Calculated properties

Ag2MnZrSe4 [Fmm2] / r²SCAN / formation energy per atom: -0.79 eV atom⁻¹
KIn2F7 [Cmmm, no. 65] / PET-MAD-S 1.6 (machine-learned potential) / bulk modulus B0: 78 GPa
LiAuF4 [I4/mcm] / r²SCAN (remark: doubtful) / CBM effective mass: 1.73 m0
Hf2CrN [P6_3/mmc, no. 194] / r2SCAN+rVV10 (remark: not the ground state) / mean atomic volume: 15.2 A^3/atom
NbMoCuAl3 [R3m, no. 160] / LAK / N(E) within ~0.2 eV of EF: 0.295 states/eV per atom
MgYSiGe2 [P3m1], on the lattice of MgYGaGe2 / r²SCAN / N(E) within ~0.2 eV of EF: 0.438 states/eV per atom / Drude plasma energy ħω_p averaged over directions: 4.526 eV / Drude plasma frequency for light polarized in the basal plane: 5.153 eV / Drude plasma frequency for light polarized along c: 2.888 eV / product of resistivity and electron mean free path, averaged over directions: 16.07 10⁻¹⁶ Ω m² / ab-plane ρ × λ: 12.97 10⁻¹⁶ Ω m²
Ti2WCu [Fm-3m, no. 225] / HSE / frequency of the lowest Γ-point optical mode (negative values denote imaginary frequencies): 170.1 cm^-1
Ti2MoS5Se [Cm, no. 8] / HSE06+D3(BJ) / N(E) within ~0.2 eV of EF: 0.199 states/eV per atom
HfZr2SiC4 [P3m1, no. 156], biaxially strained by +0.75% in the (11-20) plane / r²SCAN / lattice strain Δd/d0 of the (11-20) planes: -0.662 %
TiNi5 [Cmmm, no. 65], uniaxially strained by -3% along [001] / HSE / N(E) within ~0.2 eV of EF: 0.488 states/eV per atom / energy relative to the unstrained structure: 5.448 meV per atom / uniaxial stress (+ tensile, − compressive): -4.812 GPa
ordered Hf0.5Zr1.5Mo3Cr [R3m, no. 160] / MACE-MPA-0 (machine-learned potential) / transverse elastic wave velocity in the polycrystal: 2.662 km/s / Debye temperature derived from elastic moduli: 342.8 K
Mg2CdO3 [P-3m1, no. 164], at 6 gigapascals / GGA-PBEsol (remark: doubtful) / c-axis κ_lat at 300 K: 9.534 W/m·K
Mo2PtNi [P4/mmm, no. 123] / GGA-PBEsol / modulus of rigidity (Hill average): 129.6 GPa / polycrystalline Young's modulus (Hill): 337.0 GPa / elastic modulus C11: 366.8 GPa / elastic modulus C12: 265.4 GPa / elastic modulus C13: 206.7 GPa / elastic modulus C33: 437.6 GPa
MoAlN2 [P3m1, no. 156] / GGA-PBEsol / elastic modulus C13: 168.7 GPa / elastic modulus C33: 519.7 GPa / elastic modulus C44: 60.00 GPa / Drude plasma energy ħω_p averaged over directions: 3.609 eV / Drude plasma frequency for light polarized in the basal plane: 3.573 eV / Drude plasma frequency for light polarized along c: 3.680 eV
Cs4H3F [I4/mmm, no. 139] / SevenNet-0 (machine-learned potential) / mean atomic volume: 32.6 A^3/atom
BaSrMgB2S6 [Cm, no. 8] / GGA-PBEsol / formation energy per atom: -1.27 eV atom⁻¹
SnHfGe2 [P3m1] / AM05 / N(E) within ~0.4 eV of EF: 0.266 states/eV per atom
TiPtS3Se [P3m1, no. 156] / GGA-PBEsol / N(E) within ~0.2 eV of EF: 0.624 states/eV per atom / spin polarization ratio near the Fermi energy: 34.06 % / highest spin moment of any atom: 0.404 Bohr magnetons
1T-titanium(IV) sulfide, sheared by +1.2% between the [1-100] and [11-20] axes / LDA / N(E) within ~0.2 eV of EF: 0.186 states/eV per atom / average band velocity magnitude at EF: 2.854 10⁵ m/s / energy relative to the unstrained structure: 0.477 meV per atom / τ: 0.752 GPa
defect chalcopyrite mercury thiogallate / PET-MAD-S 1.6 (machine-learned potential) / mean atomic volume: 22.9 A^3/atom; vs expt.: volume = 22.21 Å³/atom (diffraction)
LaZnGe [P6/mmm] / MS2 / mean atomic volume: 22.6 A^3/atom
CaZn2Al2 [P4/mmm] / GGA-PBEsol / bulk modulus B0: 68 GPa
ordered Ba0.5Sr0.5AgP0.5As0.5 [Imm2, no. 44] / LDA (remark: doubtful: it includes the strain energy of another functional's geometry) / formation energy per atom: -0.79 eV atom⁻¹
Cd3Sn [Pm-3m] / r²SCAN (remark: doubtful) / N(E) within ~0.2 eV of EF: 0.435 states/eV per atom / average band velocity magnitude at EF: 12.13 10⁵ m/s